Simulation summary

1. epsilon-InSe (P-6m2): r2SCAN+D3(BJ) hole mass (harmonic mean over directions) 0.221 m_e; vs experimental value: InSe (3-layer polytype, R3m): hole mass 0.73 m_e (in the basal plane, photoluminescence of acceptor levels)
2. VBaAs2O8(100) surface (C2/m), 4.1 Å thick: r2SCAN+SOC net moment 0.08 μB/atom
3. LiMgN (F-43m): Hartree-Fock theoretical widest gap near the Fermi level 10.49 eV, theoretical gap between filled and empty levels 10.49 eV; vs experimental value: LiMgN (alloy, Fm-3m): band gap 3.3 eV
4. 2H-tungsten ditelluride (P63/mmc), 2D slab, 1-layer-thick film: r2SCAN+rVV10 ionization energy 4.88 eV
5. InPdTi(10-10) surface (P-62m), 11.0 Å thick: SevenNet-l3i5 (machine-learned potential) surface energy 1.14 J/m2
6. BiLa2SbTe2 (P-4m2), bismuth-site manganese (Mn_{Bi}), 1/4 substitution: SevenNet-0 (machine-learned potential) substitution energy 1.33 eV
7. orthorhombic yttrium orthoaluminate: r2SCAN+D3(BJ)-ATM theoretical widest gap near the Fermi level 6.323 eV, theoretical gap between filled and empty levels 6.323 eV
8. ordered In0.5Al0.5Sb (Cm): DFT (PBEsol) density of states within about 0.4 eV of the Fermi level 0.405 states/eV per atom
9. TiCu3 (P63/mmc): DFT (PBEsol) energy of formation -0.03 eV/atom
10. NbTiSi2As2 (P4mm), neutral silicon vacancy (V_{Si}), supercell of 24 atoms: HISS density of states within about 0.4 eV of the Fermi level 0.276 states/eV per atom
11. SnPdSe3 (P21/m), 2D slab, N = 2 layers: HSE06+D3(BJ) work function 5.22 eV
12. Mo4BSi(101) surface (P4/mcc), 7.4 Å thick: DFT (r2SCAN) work function 4.27 eV
13. Hf5C3Sn2 (C2/m), neutral hafnium vacancy (V_{Hf}) (site 3 of 3), 30-atom cell, chemical potentials of the pure elements: r2SCAN+SOC (remark: doubtful: it includes the strain energy of another functional's geometry) defect formation energy 4.54 eV
14. NiZr2P2(10-10) surface (P63/mmc), 6.5 Å thick: DFT (PBEsol) work function 3.86 eV
15. ordered Cd0.2Hg0.2Zn0.6Te (Cm): PBEsol+D3(BJ) theoretical band gap 0.48 eV
16. Al2Pd5Pu (C2/m), plutonium-site scandium (Sc_{Pu}), 1/4 substitution: DFT (r2SCAN) density of states within about 0.4 eV of the Fermi level 0.420 states/eV per atom, spin polarisation near the Fermi level 15.23 %, net spin moment of the cell 4.78 μB, largest spin moment on one atom 4.927 μB
17. PbMnTeO6(11-20) surface (P312), 10.2 Å thick: HISS (remark: not the ground state) theoretical band gap 3.10 eV
18. GeSe (P63/mmc): HSE12s density of states within about 0.4 eV of the Fermi level 0.120 states/eV per atom
19. CuAuZr(11-20) surface (P-6m2), 13.4 Å thick: DFT (r2SCAN) mean distance to the nearest neighbour 2.689 Å, distance between the film's outermost nuclei 11.26 Å, shortest distance between two atoms 2.557 Å
20. HfCoSi (I4/mmm), (100) surface, 3.7 Å film: DFT (r2SCAN) surface energy 2.58 J/m2
21. VNb2TaO8 (Imm2), (010) surface, 10.2 Å film: DFT (PBEsol) (remark: not the ground state) work function 4.08 eV
22. BaSbAs (P21/m), barium-site lanthanum (La_{Ba}), 1/8 substitution: r2SCAN+SOC density of states within about 0.4 eV of the Fermi level 0.272 states/eV per atom
23. FeAl (iron monoaluminide) (Imma), (001) surface, 4.1 Å thick: hybrid DFT (HSE06) (remark: doubtful: the cells may be in different spin or electronic states, so their differences needn't come from the stated change) net moment 1.40 μB/atom
24. Al3Mo4 (I4/mmm), molybdenum-site iron (Fe_{Mo}) (next to 6 Al and 8 Mo), 1/20 substitution: DFT (PBEsol) density of states within about 0.4 eV of the Fermi level 0.571 states/eV per atom
25. Mg2RhAu4 (I4/mmm), neutral Rh-on-Au antisite, 28-atom cell, from the pure elements: DFT (PBEsol) defect formation energy 1.03 eV
26. ordered Hf0.5Ti1.5CN (P4mm): HISS theoretical band gap 0.00 eV
27. ordered Sn0.1Si0.9 (Cm), silicon-site indium (In_{Si}) (site 4 of 5), 1/45 substitution: DFT-LDA (remark: doubtful: it includes the strain energy of another functional's geometry) substitution energy 1.01 eV
28. Y5LaP6 (C2/m): PET-MAD-S 1.6 (machine-learned potential) shear modulus (Hill average) 55.77 GPa, Young's modulus (Hill average) 135.5 GPa, highest zone-centre vibration of the computed cell 299.8 cm⁻¹, Poisson's ratio (Hill average) 0.215, longitudinal speed of sound in a polycrystal 5.857 km/s, transverse speed of sound in a polycrystal 3.530 km/s
29. Pt2GeBi(010) surface (Pbcm), 3.6 Å thick: hybrid DFT (HSE06) work function 4.71 eV
30. Sn6GaBa2(110) surface (Fm-3m), 14.4 Å thick: r2SCAN+SOC density of states within about 0.2 eV of the Fermi level 0.386 states/eV per atom
31. Al5Co2Ta (P2/m): OFR2 theoretical band gap 0.00 eV
32. AlGa4Ir (I4/mcm): vdW-DF3-opt1 (remark: doubtful: it includes the strain energy of another functional's geometry) energy of formation -0.31 eV/atom